Simulation summary

| formula | symmetry | system | experimental value | functional | remark | result |
|---|---|---|---|---|---|---|
| GaBN2 | P-62m, #189 | - | - | r²SCAN+rVV10 | - | mean atomic volume 11 A^3/atom |
| rock-salt zinc oxide | Fm-3m, #225 | -1% (001) biaxial strain | unstrained ZnO (P63mc): volume 11.90 Å³/atom (298 K, diffraction) | rigid-ion Morse (force field) | - | mean atomic volume 9 A^3/atom |
| PbGeCSi | Pm, #6 | +0.5% (001) biaxial strain | - | DFT (PBEsol) | - | theoretical E_gap 0.0 eV |
| ZnS (zinc sulfide) | P6_3mc, #186 | - | ZnS (phase not stated): density 4.05 g/cm³ | DFT (PBEsol) | - | lattice constant a 3.789 Å; unit cell dimension c 61.89 Å; density ρ 4.204 g/cm3; average nearest-neighbor distance ⟨d_NN⟩ 2.320 Å; shortest center-to-vertex distance in the S coordination polyhedron 2.320 Å; d_max from S to its first coordination shell 2.325 Å |
| SrBiCuS3 | Cmcm, #63 | - | - | SevenNet-l3i5 (machine-learned potential) | - | ΔE_f -0.9 eV per atom |
| GaAl2BP4 | Cm, #8 | - | - | DFT (LDA) | doubtful: it includes the strain energy of another functional's geometry | ΔE_f -0.3 eV per atom |
| GaAlP2 | P-4m2, #115 | uniaxial [001] strain of +1.5%, laterally clamped | - | GFN1-xTB (tight binding) | - | strain energy per atom 1.574 meV per atom; uniaxial stress (+ tensile, − compressive) 1.526 GPa |
| IrCo4Ni2 | Cm | +1.8% shear strain between [100] and [010] | - | DFT (LDA) | - | electronic DOS in a window of about ±0.2 eV centered on the Fermi energy 1.372 states/eV per atom; spin polarization near the Fermi level -26.13 %; maximum local spin moment 1.552 μ_B; strain energy per atom 1.128 meV per atom; shear stress τ 1.893 GPa |
| Bi3SbSe2Te4 | - | sheet, -0.75% biaxial strain in its plane | - | RPBE | doubtful | ionization potential (IP) 5.5 eV |
| HfWN2 | P-6m2, #187 | - | - | DFT (r2SCAN) | doubtful: it includes the strain energy of another functional's geometry | ΔE_f -0.9 eV per atom |
| Pb2MoWO8 | I-4 | -1% uniaxial strain along [110] | - | DFT (PBEsol) | doubtful | orientationally averaged effective hole mass (harmonic average) 1.332 m_0 |
| TaW3Mo2 | Amm2, #38 | - | - | EAM (force field) | - | mean atomic volume 16 A^3/atom |
| MgZr2O5 | Cmcm, #63 | -0.75% (001) biaxial strain | - | DFT (PBEsol) | - | d_max from Mg to its first coordination shell 2.253 Å; out-of-plane strain ε_⊥ for the (001) orientation 0.554 % |
| Na3AsS4 (sodium thioarsenate) | I-43m, #217 | - | - | r²SCAN+D3(BJ) | - | mean atomic volume 21 A^3/atom |
| quartz-type gallium phosphate | - | +1.2% (0001) biaxial strain | unstrained GaPO4 (P3121): volume 12.60 Å³/atom (173 K, diffraction) | SevenNet-0 (machine-learned potential) | - | mean atomic volume 14 A^3/atom |
| SnSi3O8 | C2/m | on the lattice of GeSi3O8 | - | DFT (PBE) | - | m_e* 0.41 m_0 |